DFT results

Task: estimate the GW (G0W0@PBE) result for monoclinic ScGaAl2N4 in Pm.
Answer: calculated smallest direct gap 4.604 eV

Q: What does rVV10 give for monoclinic In2GaAlN4 in Pm?
A: The calculated smallest direct gap is 0.583 eV.

Q: What does HSE03 give for HfSe2 in Pa-3?
A: The calculated smallest direct gap is 0.616 eV.
Experimentally, HfSe2 (1T, P-3m1) has a smallest direct gap of 2.02 eV (reflectivity).

Task: estimate the r²SCAN result for orthorhombic HfSi2O6 in C222 (3 GPa).
Answer: calculated smallest direct gap 5.806 eV

Q: What does HSE06@PBE give for zinc-blende AlAs in F-43m?
A: The calculated smallest direct gap is 2.535 eV.
In experiments on it, the smallest direct gap is 3.1 eV (0 K, at zone centre).

Task: estimate the HSE06@PBE result for LiInO2 in I41/amd (-3.6% biaxial strain in the (001) plane, other dimensions held).
Answer: calculated smallest direct gap 4.531 eV

Task: estimate the r²SCAN result for orthorhombic Cd3MgS2Se2 in Cmm2.
Answer: calculated smallest direct gap 1.741 eV

Task: estimate the GGA-PBE result for orthorhombic LiBiI4 in Imma (biaxially strained by +1% in the (001) plane).
Answer: calculated smallest direct gap 1.710 eV